crystal & space group & theory & result & measured \\
\hline
NbMnGe & P$\bar{6}$2m & r2SCAN & cell volume per atom 15.4 A^3/atom & volume 14.94 Å³/atom (diffraction) \\
YNi$_4$PdP$_3$ & Cmcm & r2SCAN & heat of formation -0.74 eV per atom & - \\